First-principles data

HSE predicts that Sc3SeP2 (#71) (remark: without LO-TO splitting) has a highest zone-center phonon frequency of 341 cm⁻¹.
GGA-PBEsol predicts that Co2NiZnN (#123) has a transverse speed of sound in a polycrystal of 3.219 km/s and an elastic Debye temperature of 497.9 K.
GGA-PBEsol predicts that HfTiRu2 (#225) (+2.4% biaxial strain parallel to (001)) (remark: without LO-TO splitting) has a highest zone-center phonon frequency of 242 cm⁻¹.
r²SCAN gives FrAgCu2Se2 (#12) (+1% biaxial strain parallel to (010)) a static dielectric constant of 6.6.
GGA-PBEsol predicts that SrSe2 (#15) (remark: without LO-TO splitting) has a highest zone-center phonon frequency of 218 cm⁻¹.
r²SCAN predicts that Cr2InB (#194) has a density of 7.159 g/cm³, a mean distance to the nearest neighbour of 2.254 Å, a lattice constant a of 3.034 Å, a lattice constant c of 13.36 Å and a mean distance from the In site to its 12 nearest neighbours of 2.955 Å.
rVV10 gives HfS3 (hafnium trisulfide) (#11) (applied [100]–[010] shear of +1.8%) (remark: without LO-TO splitting) a highest zone-center phonon frequency of 491 cm⁻¹. In the lab, unstrained HfS3 (monoclinic P2_1/m, P21/m) shows a highest zone-centre phonon of 524 cm⁻¹ (single crystal, 300 K, Raman).
PET-OMat-S (machine-learned potential) gives HfSnGe2O8 (#10) a shear modulus (Hill average) of 97.92 GPa, a Young's modulus (Hill average) of 251.7 GPa, a Poisson's ratio (Hill average) of 0.285, a longitudinal speed of sound in a polycrystal of 6.802 km/s, a transverse speed of sound in a polycrystal of 3.729 km/s and an elastic Debye temperature of 553.0 K.